| formula | symmetry | system | functional | calculated E_gap [eV] | expt. |
|---|---|---|---|---|---|
| Be₂STe | No. 122 | (001) biaxial strain, ε = +2.4% | HSE06 hybrid DFT | 2.75 | - |
| NaH₂N | No. 59 | - | DD-RSH-CAM | 5.58 | - |
| Al₅P₃Sb₂ | No. 160 | - | BLYP+D3(BJ)+SOC | 0.45 | - |
| YCu₄In | No. 216 | - | HSE06 hybrid DFT | 0.00 | - |
| CuAl₇ | No. 12 | - | HISS+SOC | 0.00 | - |
| BeZnSn2As4 | I-4 | - | AK13 | 1.13 | - |
| BaAl2O4 | Ama2 | +1% biaxial strain in the (001) plane | HSE06 hybrid DFT | 5.56 | BaAl2O4 (P63): optical gap = 6.5 eV (roughly, at 10 K, by ultraviolet excitation spectroscopy, on a powder) |
| OsAlCl6 | R-3m | on the lattice of OsTlCl6 | DFT (PBEsol) | 0.00 | - |
| Ru₃Zn | No. 187 | (101̄0) biaxial strain, ε = -1% | r2SCAN+SOC | 0.00 | - |
| Ni3Ge | P63/mmc | - | r2SCAN-L | 0.00 | - |
| 2H-MoTe2 | P63/mmc | -1.5% uniaxial strain along [1-100], other dimensions held | r2SCAN+rVV10 | 0.88 | unstrained MoTe2 (2H, P63/mmc): band gap = 1.0 eV (indirect, bulk) |
| V₃Zn | No. 223 | - | DFT (PBEsol) | 0.00 | - |
| GaAl₂BAs₄ | No. 38 | lattice fixed to that of GaAl₂BP₄ | LAK | 1.01 | - |
| In₂Al₂P₃Sb | No. 160 | (112̄0) plane strained biaxially by +2%, remaining dimensions unchanged | evGW@r2SCAN | 1.14 | - |
| YSi₂TaO₈ | No. 82 | - | r2SCAN+rVV10 | 3.89 | - |
| Au₃PO₄ | No. 164 | - | HSE06+D3(BJ) | 0.00 | - |
| magnesium selenide | No. 160 | uniaxially strained by +2% along [11̄00] | HSE06 hybrid DFT | 3.56 | unstrained MgSe (zinc blende, F-43m): band gap = 4.05 eV (300 K) |
| Rb₃KSe₂ | No. 115 | - | PBE0-1/3 | 3.90 | - |
| NiCoS₂ | No. 166 | - | r2SCAN meta-GGA | 0.00 | - |
| Ga₅NP₄ | No. 82 | lattice fixed to that of Al₅NP₄ | RS-DDH | 2.22 | - |
| Ca₂YMg₃ | No. 123 | - | HSE06 hybrid DFT | 0.00 | - |
| Be₂Cd₂ZnHgS₆ | No. 8 | [100], [010] shear strain component = +2.25% | GW (G0W0@r2SCAN) | 2.51 | - |
| Fr₂LuAgI₅Br | No. 107 | - | B3PW91 | 3.55 | - |
| Cs₃RbI₄ | No. 65 | lattice fixed to that of Cs₃RbBr₄ | DD-r2SCANH | 6.55 | - |
| Ni₂GeO₆ | No. 12 | lattice fixed to that of Pd₂GeO₆ | HSE06 hybrid DFT | 1.97 | - |
| In₂PbI₆ | No. 146 | - | DSH | 2.00 | - |
| Ni₂ScGe₂ | No. 139 | - | AM05 | 0.00 | - |
| BaCaIn2Al2Te8 | P422 | -1% biaxial strain in the (001) plane | DD-PBE0+SOC | 1.24 | - |
| cubic BaFeO₃ | - | (111) biaxial strain, ε = -1.2% | HSE06 hybrid DFT | 0.00 | - |
| RhCu₃ | No. 47 | lattice fixed to that of AuCu₃ | WC | 0.00 | - |
| Ti₂In | No. 63 | (001) biaxial strain, ε = -2.25% | HSE06 hybrid DFT | 0.00 | - |
| indium(III) arsenate | No. 88 | - | evGW@r2SCAN | 4.36 | - |